Computed values

At the PBEsol level, Ga3Rh in P4_2/mnm shows a cell parameter a of 6.468 Å and a cell length c of 6.545 Å. When it is measured, a = 6.481, c = 6.527 Å (powder XRD).